DFT results

A (112̄0) slab of InAl₃P₂As₂ (R3m, No. 160) (4.0 Å thick film) was studied in HSE12+SOC, where its theoretical E_gap equals 2.97 eV.
Within HSE, a (112̄0) slab of TaNbInC (P6̄m2, No. 187) (7.9 Å thick film) is found to have a theoretical E_gap of 0.00 eV.
A (100) slab of Mg₄LaIr₂ (P4₂/mnm, No. 136) (8.4 Å thick film) was studied in GGA-PBEsol, where its theoretical E_gap equals 0.00 eV.
Within HISS, a (001)-oriented slab of ScNiAl₂ (thickness t ≈ 13 Å) is found to have a theoretical E_gap of 0.00 eV.
Within HSE, a (100) slab of FrNa₂SbS₄ (I4̄2m, No. 121) (11.0 Å thick film) is found to have a theoretical E_gap of 3.35 eV.
SrY₄In₅ (P4/mmm, No. 123) was studied in rev-vdW-DF2, where its theoretical E_gap equals 0.00 eV.
Within GGA-PBEsol, the (100) surface of Y2Ni2Cu3 (C2/m) (13.2 Å film) is found to have a theoretical E_gap of 0.00 eV.
La₄RuCu₃ (Pmm2, No. 25) was studied in vdW-DF-cx, where its theoretical E_gap equals 0.00 eV.
Within HSE, a (100) slab of K₅H₄F (Immm, No. 71) (3.9 Å thick film) is found to have a theoretical E_gap of 3.41 eV.
Within HSE, the (100) surface of LaAuZn2In (I-4m2) (8.7 Å film) is found to have a theoretical E_gap of 0.00 eV.
A (100) slab of TiZnBi (I4/mmm, No. 139) (12.5 Å thick film) was studied in r²SCAN, where its theoretical E_gap equals 0.00 eV.
A (112̄0) slab of FeCo₃Ni₄ (R3m, No. 160) (4.9 Å thick film) was studied in r²SCAN, where its theoretical E_gap equals 0.00 eV.
A (100) slab of BaAg₂Al₂ (P4/nmm, No. 129) (4.6 Å thick film) was studied in WC, where its theoretical E_gap equals 0.00 eV.
Within r²SCAN, TiFe2Co5 (I4/mmm) (remark: doubtful) is found to have a theoretical E_gap of 0.00 eV.
Within HISS, the (110) surface of MgScZr2 (Pmm2) (5.1 Å film) is found to have a theoretical E_gap of 0.00 eV.
TiSiO₄ (P4̄2₁m, No. 113) was studied in HSE, where its theoretical E_gap equals 3.40 eV.
A (100) slab of HfTi₂Al₂ (P4/mbm, No. 127) (3.7 Å thick film) was studied in r2SCAN+SOC, where its theoretical E_gap equals 0.00 eV.
Within HSEsol, the (110) surface of Zr4NbZn5 (P4/mmm) (4.8 Å film) is found to have a theoretical E_gap of 0.00 eV.
Within HSE, a (110)-oriented slab of HfTiNbSn (approx. thickness 12 Å, Pb instead of the outermost Sn) is found to have a theoretical E_gap of 0.00 eV.
Within r2SCAN+SOC, the (110) surface of MgZrRhIn (F-43m) (7.0 Å film) is found to have a theoretical E_gap of 0.00 eV.
A (112̄0) slab of RbAmO₂F₂ (R3̄m, No. 166) (8.5 Å thick film) was studied in LDA+U, where its theoretical E_gap equals 1.73 eV.
Nb₂MoNi (P4/mmm, No. 123) was studied in MS-PBEl, where its theoretical E_gap equals 0.00 eV.
Within HISS, a (110)-oriented slab of NbRhAl₂ (roughly 8 angstroms thick, using the ordered phase's crystallographic axes) is found to have a theoretical E_gap of 0.00 eV.
Hf3Al2 (P42/mnm) was studied in HISS, where its theoretical E_gap equals 0.00 eV.
HfZrW₂Ag₂ (Imma, No. 74) was studied in HISS, where its theoretical E_gap equals 0.00 eV.
Within GGA-PBEsol, a (110) film of Ta3Pt4 (about 7 Å thick) is found to have a theoretical E_gap of 0.00 eV.
Within DFT-LDA, a (112̄0) slab of LiLuSTe (P3m1, No. 156) (10.2 Å thick film) is found to have a theoretical E_gap of 1.77 eV.
Within HSE, the (001) surface of ScAgTe2 (P-421m) (13.7 Å film) is found to have a theoretical E_gap of 1.53 eV.
Mo3WSe4S4 (Cm) was studied in HSE06+D3(BJ), where its theoretical E_gap equals 1.41 eV.
A (101̄0) slab of Sc₂S₃ (R3̄c, No. 167) (5.5 Å thick film) was studied in HISS, where its theoretical E_gap equals 3.29 eV. As measured, bulk Sc2S3 (Fddd) has a band gap of 2.53 eV (powder, diffuse reflection spectroscopy).
ordered Cd₀.₅Hg₀.₅O (C2/m, No. 12) was studied in M06-SX, where its theoretical E_gap equals 2.20 eV.
Within HSE, a (110) slab of Sc₂NiAl (P4/mmm, No. 123) (9.1 Å thick film) is found to have a theoretical E_gap of 0.00 eV.